* Cs4Al3Ti4BO16 [I-42m], (1 1 2) facet: r²SCAN surface energy 0.82 J/m²
* Ba2Hf2Ge3O12 [P21]: HSE computed band gap 5.87 eV
* SnPTe3 [R-3], (10-17) facet: r2SCAN+rVV10 surface energy 0.20 J/m²
* BaMg2WN4 [I-42m]: HSE computed band gap 3.45 eV
* ScSbS3 [Pnma]: HSE computed least direct gap 1.22 eV
* Be4AlAsPo4 [R3m], temperature: 300: Boltzmann equation in PET-MAD, on a structure that the potential relaxed and DFT didn't share of the lattice thermal conductivity that is tunnelling between modes at 300 K by the Boltzmann equation in a learned potential 0.00 %, share of the heat-carrying phonons' scattering that is by four-phonon collisions at 300 K by the Boltzmann equation in a learned potential 13.0 %, free path beyond which half of the heat is carried at 300 K by the Boltzmann equation in a learned potential 140.6 nm, lattice thermal conductivity along a at 300 K by the Boltzmann equation in a learned potential 41.26 W/(m K), lattice thermal conductivity along b at 300 K by the Boltzmann equation in a learned potential 41.26 W/(m K), lattice thermal conductivity along c at 300 K by the Boltzmann equation in a learned potential 20.13 W/(m K)
* ZnGa4Se5 [P3m1]: an independent-particle absorption spectrum (r2SCAN, shifted to HSE06's gap) computed height of the onset of absorption above the band gap 0.14 eV, birefringence at 589 nm 0.343, refractive index at 589 nm 3.13
* InS [Pnnm]: PBEsol, with HSE06's band energies acoustic phonons' share of the holes' resistance, to the nearest 5% 5 %, momentum relaxation time of holes 22 fs, hole mobility from full matrix elements, along the best axis 89 cm²/(V s), size of the Seebeck coefficient with 10¹⁸ holes per cm³, by that model 450 μV/K, holes' density-of-states mass on HSE06's bands 1.04 mₑ, weighted hole mobility, the mobility times the density-of-states mass to the power 3/2 70 cm²/(V s)
* Ge(TeO3)2 [P21/c], (1 0 -4) facet: r2SCAN+rVV10 surface energy 0.96 J/m²
* Ti4CP3 [P-3m1]: r²SCAN net magnetic moment 0.00 μB per atom
* OsTc7N4 [P63/mmc]: r²SCAN density 11.61 g/cm³, energy above competing phases 23 meV/atom, cohesive energy 6.09 eV/atom, states at Fermi level 0.47 per eV per atom
* delafossite AgRhO2: SCAN formation energy -0.78 eV per atom
* Sr2MgTeO6 [I4/m]: r²SCAN density 5.65 g/cm³, energy above competing phases -64 meV/atom, cohesive energy 5.01 eV/atom
* Pd3PtZn4 [I4/mmm]: r²SCAN density 11.53 g/cm³, energy above competing phases -1 meV/atom, cohesive energy 3.60 eV/atom, states at Fermi level 0.19 per eV per atom
* wurtzite GaP [P63mc]: HSE computed least direct gap 2.17 eV [experimental value: GaP (P63mc): band gap = 2.19 eV (nanostructure, film, 10 K, photoluminescence excitation)]
* MnP-type PtGe [Pnma]: r²SCAN formation energy -0.47 eV per atom [experimental value: formation enthalpy = -91 kJ/mol (by direct synthesis calorimetry)]
* Cu4SnP10 [R3m], temperature: 300: Boltzmann equation in r2SCAN mean lattice thermal conductivity at 300 K by the Boltzmann equation in r2SCAN 2.31 W/(m K), lattice thermal conductivity in its worst direction at 300 K by the Boltzmann equation in r2SCAN 2.17 W/(m K), ratio of the best direction's lattice thermal conductivity to the worst's at 300 K by the Boltzmann equation in r2SCAN 1.19, mean width of the phonons, as a share of their frequency, at 300 K by the Boltzmann equation in r2SCAN 2.27 %, share of the lattice thermal conductivity that is tunnelling between modes at 300 K by the Boltzmann equation in r2SCAN 6.52 %
* K(BF4)Xe2 [I-4]: r2SCAN+rVV10 density 2.79 g/cm³, energy above competing phases 88 meV/atom, cohesive energy 3.74 eV/atom
* CoMoN2 [P63/mmc]: r²SCAN energy above competing phases 102 meV/atom, cohesive energy 5.24 eV/atom, states at Fermi level 0.01 per eV per atom
* MgWO4 [C2/m], temperature: 300: HSE lattice thermal conductivity along c at 300 K by the Boltzmann equation in HSE06 2.02 W/(m K)
* Pd5Te4 [Pmm2]: r²SCAN bulk modulus 40 GPa
* AuGaTe2 [Ibam]: HSE computed band gap 0.81 eV
* KNa2AlF6 [R3]: r2SCAN, for one domain at 0 K size of the longitudinal piezoelectric coefficient d along c 0.6 pC/N
* HfZrGa6 [I4mm]: GGA-PBEsol volume 16.6 Å³ per atom
* Cd17Ge2Te17 [Pmm2]: r2SCAN+rVV10 volume 33.9 Å³ per atom
* Tl3Ni4InO14 [R-3m]: r2SCAN+U formation energy -0.91 eV per atom
* Lu3Au3Bi4 [I-43d]: HSE computed least direct gap 0.82 eV, computed band gap with spin-orbit coupling 0.37 eV
* NbMoN [P4/mmm]: r²SCAN volume 12.5 Å³ per atom
* Sc2HfN3 [P-3m1]: r²SCAN volume 11.4 Å³ per atom
* TlAgZn2As2Se4S2 [I222]: r²SCAN net magnetic moment 0.00 μB per atom
* Ta3W2 [I4/mmm]: r2SCAN+rVV10 width of the hyperbolic range of photon energy 0.00 eV, chroma C* 3, lightness L* 78, redness a* 0.00, yellowness b* 3, least plasma energy over polarisations 6.13 eV
* Th2CF2 [P-3m1], spin-orbit: if heavy: the Boltzmann equation for a metal (r2SCAN, scaled by Ziman's formula, with PBEsol's spin-orbit correction) phonon-limited resistivity at 77 K by Ziman's formula in r2SCAN, with any correction for spin-orbit coupling 6.46 μΩ cm